C9H8N4 (P21): theory against experiment

Volume: experiment: 9.84 Å³/atom (100 K, diffraction) | calculated: r2SCAN+rVV10 9.37 Å³/atom